Calculated properties

compound & symmetry & system & theory & remark & result \\
\hline
Ba4SrH4(CN2)3 & P4/mbm, No. 127 & - & an estimate of Ce³⁺'s light (PBEsol ΔSCF and a learned potential's force constants) & - & Ce(III) luminescence Stokes shift (est.) 0.68 eV; predicted full width at half maximum of each of the two Ce³⁺ emission sub-bands at 300 K 434 meV \\
KZr10O2N9 & P-3m1, No. 164 & spin-restricted & DFT (r2SCAN) & - & ΔHf -2.0 eV/atom \\
BaSiN2 & Cmce & (010) surface & RPBE & - & CO adsorption energy (RPBE) -0.45 eV; H2O adsorption energy (RPBE) -0.60 eV; E_ads(CO) − E_ads(H2O) (RPBE) 0.15 eV \\
Zr4SnB2N2 & P-6m2 & - & DFT (PBEsol) & - & bulk modulus K 196 GPa \\
Sc5Hf3N8 & R-3m & interstitial H & DFT (r2SCAN) & - & binding energy of a single interstitial H atom -1.55 eV; lattice volume expansion due to a single hydrogen interstitial 3.8 Å3; net cell magnetic moment change ΔM for one added H atom 0.00 Bohr magnetons \\
IrPdGa2 & Fm-3m, No. 225 & (331) facet & DFT (r2SCAN) & - & γ_surf 0.9 J/m^2 \\
Y8AgSc7O16(O2)8 & Cm, No. 8 & - & hybrid DFT (HSE06) & - & computed electronic band gap 1.1 eV \\
RaHfN2 & Cmce & - & hybrid DFT (HSE06) & - & computed direct band gap 1.79 eV; computed Eg^SOC 1.75 eV \\
MgHfS2 & P63/mmc, No. 194 & (10-12) facet & DFT (r2SCAN) & - & γ_surf 1.2 J/m^2 \\
PbCdBr4 & I41/a, No. 88 & (110) facet & r2SCAN+rVV10 & - & γ_surf 0.2 J/m^2 \\
SrBeF4 & I41/amd, No. 141 & - & DFT (r2SCAN) & - & density 3.48 g cm⁻³; E_hull (compound itself excluded from the hull) 28 meV atom⁻¹; cohesive energy of the solid 5.40 eV/atom \\
HgCdF4 & P4/mmm, No. 123 & - & r2SCAN+rVV10 & - & magnetic moment 0.0 μB/atom \\
MnHfO3 & R3c & gap: HSE06, wavelength: 589, thickness: 500 & r2SCAN+U with independent particles and HSE06's gap, where absorption reaches 1 per μm & 0.35 eV above the gap & E(α = 1 μm⁻¹) 4.97 eV \\
La3Cu3Sn2Se2 & I213, No. 199 & - & DFT (r2SCAN) & - & computed direct band gap 0.58 eV \\
Er6PtCl10 & P-1, No. 2 & start: r²SCAN & GW (G0W0 from r2SCAN) & 4f levels left out & computed electronic band gap 1.6 eV \\
Cs3LiSi4 & Pnma, No. 62 & - & derived from HSE06, and from the study of doping limits (r2SCAN, against HSE06's band edges) & - & energy difference between the n-type and p-type doping limits 1.23 eV \\